First-principles data

Crystal	Space group	System	Theory	Calculated smallest direct gap [eV]	observed
CaTiO3	Pm-3m	on the lattice of SrTiO3	GW (G0W0@PBE)	3.654	unstrained CaTiO3 (orthorhombic perovskite, Pnma): smallest direct gap = 3.5 eV (Gamma-Gamma, approximate)
AgBiCl6Cs2 double perovskite	#225	-2.4% equibiaxial strain in (111)	LDA	2.445	-
tetragonal MgNaSb	#129	-1.2% equibiaxial strain in (001)	MS2	1.346	-
Sb2S3	R-3m	-2.4% biaxial strain in the (0001) plane	PBE+D3(BJ)	0.293	unstrained Sb2S3 (Pnma): smallest direct gap = 1.72 eV (single crystal, optical absorption)
orthorhombic Al2AsO8P	#16	-0.8% equibiaxial strain in (100)	PBE+D3(BJ)	3.641	-
hexagonal ordered Ge1.5Si1.5N4	#174	-	PBE+D3	3.004	-
wurtzite ZnS	P63mc	-2.4% biaxial strain in the (11-20) plane	HSE06@PBE	3.314	unstrained ZnS (2H, P63mc): band gap = 3.91 eV (2 K, gap at Gamma)
W3MoO12	Pmm2	-	PBE	0.401	-
rhombohedral AlLa2O6Sc	#148	ε_[1-100] = +1%, uniaxial	HSE03	5.339	-
hexagonal CSn	#186	-	HSE06@PBE	1.596	-
defect chalcopyrite Ga2HgS4	#82	ε_[001] = -1%, uniaxial	PBEsol	1.619	unstrained Ga2HgS4 (I-4): smallest direct gap = 2.84 eV
MoSSe	-	atomically thin sheet, uniaxial ΔL/L_0 = +0.8% along the in-plane direction orthogonal to a shortest lattice vector	HSE06@PBE	2.227	-
monoclinic ordered Sn0.5Ge2Si0.5N4	#6	uniaxial [100] strain of -2.4%, laterally clamped	HSE06@PBE	3.490	-
tetragonal BrFLi	#139	-	B3LYP	2.311	-
Cr4S3Se3	R3	-0.8% uniaxial strain along [0001]	r²SCAN	0.378	-
B2 CsH	-	-	PBEsol	2.550	CsH (Fm-3m): band gap = 4.4 eV (at zero pressure)
rhombohedral AlInO6Zn3	#160	ε_[0001] = +1%, uniaxial	PBEsol+U	1.766	-
tetragonal O2Si	#141	under 1.5 GPa pressure	rSCAN	7.196	O2Si (P42/mnm) at ambient pressure: optical gap = 8.75 eV (single crystal, 290 K, optical absorption threshold)
Cs2SnBr2I4	Imm2	-1.6% uniaxial strain along [001]	PW91	0.495	Cs2SnBr2I4 (alloy, Fm-3m): optical gap = 1.4 eV (film, UV-vis-NIR absorption edge)
rhombohedral ordered In0.4Sc0.6N	#166	-	LDA	1.113	-
orthorhombic GePbSSe	#31	-	HSE06@PBE	0.852	-
rhombohedral ordered Mg0.75Zn0.25O	#166	ε_[11-20] = +0.5%, uniaxial	r²SCAN	4.111	-
tetragonal O4TaY	#115	-	HSE06@PBE	4.704	O4TaY (C2/c): band gap = 5.0 eV (transmittance)
BaSrTi2O6	P4/mmm	-	r²SCAN	2.610	BaSrTi2O6 (alloy, Pm-3m): smallest direct gap = 3.96 eV (film, optical transmittance)